| compound | space group | functional | remark | calculated band gap [eV] | measured |
|---|---|---|---|---|---|
| monoclinic Bi₂PoS₂ | P2₁/c | HSE06 hybrid DFT | - | 1.13 | - |
| monoclinic MnAs₈Te | P2₁/m | r2SCAN meta-GGA | - | 0.38 | - |
| tetragonal AgScTe₂ | I4̄2d | HSE06 hybrid DFT | - | 2.18 | - |
| LiLu3Au2In3 | P-62m | r2SCAN meta-GGA | - | 0.00 | - |
| Li7N2F | P-3m1 | HSE06 hybrid DFT | - | 2.73 | - |
| TlCuHfSe3 | Cmcm | HSE06 hybrid DFT | - | 1.24 | - |
| rhombohedral KCrTe₂ | R3̄m | r2SCAN meta-GGA | - | 0.51 | - |
| cubic Eu₂AuAs | Fm3̄m | DFT (PBE) | - | 0.00 | - |
| RbBrCl | I4/mmm | r2SCAN+rVV10 | - | 2.66 | - |
| monoclinic SmLuO₃ | Cm | DFT (PBE) | 4f levels left out | 3.76 | - |
| rhombohedral Cs₂NiPdF₆ | R3̄m | r2SCAN+U | - | 2.17 | - |
| orthorhombic K₂PH₂ | Imm2 | an optimally tuned hybrid | - | 2.96 | - |
| hexagonal PbBr₂ | P6̄2m | HSEsol | - | 2.98 | PbBr2 (Pnma): band gap = 4.1 eV (8 K, two-photon excitation spectroscopy) |
| Fe3V5O12 | P1 | r2SCAN+U | - | 0.59 | - |
| tetragonal CaY₃ON₃ | P4/mmm | HSE06 hybrid DFT | - | 1.35 | - |
| LiLuTe2 | R-3m | HSE06 hybrid DFT | - | 1.68 | - |